First-principles data

crystal; space group; system; functional; remark; electron affinity (EA) [eV]; experiment
titanite-type CaGe2O5; C2/c; (100) surface plane, terminated by O over O and CaGe2O, from the bulk band edges; r2SCAN; -; 3.73; -
Sr2ZrTiO6; I4/m; (100) surface, ending in O over O and Sr2ZrTiO2, from the bulk band edges; r2SCAN; -; 3.22; -
MgZn2Se3; Cc; (33-1) surface plane, terminated by MgZn2Se3 over MgZn2Se3, from the bulk band edges; r2SCAN; -; 3.86; -
AgInSeS; Cc; (110) surface plane, terminated by S over In, S and In, from the bulk band edges; r2SCAN+rVV10; -; 5.36; -
Cs3SmP2S8; P21/c; (101) surface, ending in Cs (out of CsS) over half a plane of S, S, S (out of CsS), CsS, 2 P (out of CsP2S), CsS (out of CsP2S), Sm, 2 S, Cs (out of CsS), 2 S, half a plane of S, S, S (out of CsS) and 2 S, from the bulk band edges; r2SCAN+rVV10; 4f levels left out; 2.07; -
Ba3B6O11F2; P21; (10-1) surface, ending in O over Ba, O and B, from the bulk band edges; r2SCAN; -; -0.28; -
Tl2Zr3OF12; R-3m; (10-14) surface plane, terminated by a half-occupied layer of F over a half-occupied layer of F and F, from the bulk band edges; r2SCAN; -; 3.08; -
Cd4TeSe3; P-43m; (110) surface plane, terminated by Cd2TeSe over Cd2Se2, from the bulk band edges; r2SCAN+rVV10; -; 4.94; -
KSb2(PO4)(SO4)2; P-1; (011) surface, ending in K over O, from the bulk band edges; r2SCAN; -; 1.54; -
KDy(CO3)2; C2/c; (11-1) surface, ending in O (out of CO2) over CO (out of CO2) and K, from the bulk band edges; r2SCAN; 4f levels left out; 1.84; -
Cs2MnBr4; Pnma; (100) surface plane, terminated by Cs over 2 Br, Br, Mn and Cs, from the bulk band edges; HSE06; -; 1.77; -
MgMnSe2; P-4m2; (001) surface plane, terminated by a half-occupied layer of Mg over Se, from the bulk band edges; r2SCAN+rVV10; -; 4.49; -
Ba3MnSn2O9; P-3m1; (0001) surface plane, terminated by Sn over BaO3, from the bulk band edges; HSE06; -; 4.34; -
Cd2GeSiP4; I-4; (101) surface plane, terminated by a half-occupied layer of P over Cd, from the bulk band edges; r2SCAN; -; 3.36; -
InTaF6; Fm-3m; (110) surface, ending in 2 F over InTaF2, from the bulk band edges; HSE06; -; 2.98; -
Ce2O2Te; I4/mmm; (101) surface plane, terminated by a half-occupied layer of Te over O, from the bulk band edges; r2SCAN; -; 3.44; -
K6CoS4; P63mc; (11-20) surface, ending in K over KS, from the bulk band edges; HSE06; -; 0.23; -
B6P; R-3m; (10-11) surface plane, terminated by P over B, from the bulk band edges; r2SCAN; -; 4.13; -
MgNb2O4; Pbcm; (110) surface plane, terminated by 2 Nb over 3 O, from the bulk band edges; r2SCAN; -; 2.72; -
Ca3WO6; R-3; (11-20) surface plane, terminated by a half-occupied layer of O over 2 Ca, 2 O and Ca, from the bulk band edges; r2SCAN; -; 1.30; -
Ba2Zn3As2O2; I4/mmm; (103) surface plane, terminated by ZnO over BaZn, from the bulk band edges; HSE06; -; 2.78; -
Ag2GaAlO4; P-3m1; (11-20) surface plane, terminated by Ag2GaAlO4 over Ag2GaAlO4, from the bulk band edges; r2SCAN; -; 3.98; -
SrP7; P2_1/c; (10-1) surface plane, terminated by Sr over P, from the bulk band edges; HSE06; -; 2.69; -
Ba5Bi2O10; Cc; (001) surface, ending in half a plane of O over Ba and 2 O, from the bulk band edges; HSE06; -; 1.00; -
Ca3Cu2Zn2As4; P-3m1; (0001) surface plane, terminated by Zn over As, from the bulk band edges; HSE06; -; 3.21; -
K2AlF5; P4/mmm; (110) surface plane, terminated by a half-occupied layer of K over F, from the bulk band edges; r2SCAN; -; -1.50; -
LiHSeO3; P2_12_12_1; (102) surface plane, terminated by LiHO2 over O, from the bulk band edges; HSE06; -; 1.85; -
BaAu2SiSe4; I222; (010) surface plane, terminated by 2 Se over BaAu2Si, from the bulk band edges; HSE06; -; 3.95; -
ε-Bi2O3; Pccn; (100) surface plane, terminated by Bi over O, from the bulk band edges; r2SCAN; -; 2.41; -
hexagonal MoTe2; -; (0001) surface plane, terminated by Te over Mo, from the bulk band edges; HSE06; -; 3.89; MoTe2 (P63/mmc): electron affinity 4.14 eV (film, 5.6 nm, UPS valence edge combined with the Tauc gap)
ZnNbO3F; C2/m; (100) surface plane, terminated by O over Zn, from the bulk band edges; HSE06; -; 2.91; -
La3Os2O10; C2/m; (111) surface plane, terminated by a half-occupied layer of O over O, La, OsO, O and O, from the bulk band edges; r2SCAN; -; 4.71; -